1. TiCr7O12 (No. 1): r2SCAN formation energy -2.51 eV per atom
2. Cd3Cu2P10 (No. 160): r2SCAN formation energy -0.19 eV per atom
3. YSn2 (Cmcm): r2SCAN formation energy -0.64 eV per atom; vs lab value: formation enthalpy -195 kJ/mol (give or take 0.043, at room temperature, by calorimetry)
4. IrTaO4 (I41md): r2SCAN+rVV10 formation energy -2.10 eV per atom